Simulation summary

According to MACE-MPA-0 (machine-learned potential), BiNaO6Zr2 (space group R3) has a bulk modulus of 111 GPa.
At the PBE level, V2WTa (space group Fm-3m) shows a bulk modulus of 214 GPa.
According to PET-MAD-S 1.6 (machine-learned potential), AlGaInSb3 (space group Cm) has a bulk modulus of 47 GPa.
Experiment gives ZrC (Fm-3m) a bulk modulus of 226 GPa (initial value from lattice parameter compression, shock-based marker pressure scale, high-pressure X-ray diffraction). According to SCAN, rock-salt ZrC (space group Fm-3m) has a bulk modulus of 232 GPa.
Experiment gives TiO2 (rutile, P42/mnm) a bulk modulus of 224 GPa. At the PBEsol level, pyrite-type TiO2 (space group Pa-3) shows a bulk modulus of 262 GPa.
According to PET-OMAD-S (machine-learned potential), AgAu3Sn4 (space group R3) has a bulk modulus of 81 GPa.
According to MACE-MPA-0 (machine-learned potential), Li2PdPtZn4 (space group R-3m) has a bulk modulus of 90 GPa.
Experiment gives Mn (I-43m) a bulk modulus of 131 GPa (powder, X-ray diffraction in a diamond anvil cell to 42 GPa). According to PET-OMat-S (machine-learned potential), elemental manganese (Mn) (space group Fm-3m) has a bulk modulus of 75 GPa.
According to PBEsol, In4PAsSb2 (space group P3m1) has a bulk modulus of 49 GPa.
According to SevenNet-0 (machine-learned potential), Cd3Mg2O8Zn3 (space group P3m1) has a bulk modulus of 107 GPa.
At the PBEsol level, KMgBi (space group P4/nmm) shows a bulk modulus of 22 GPa.
At the PBE level, Al2LaLuO6 (space group P-3m1) shows a bulk modulus of 160 GPa.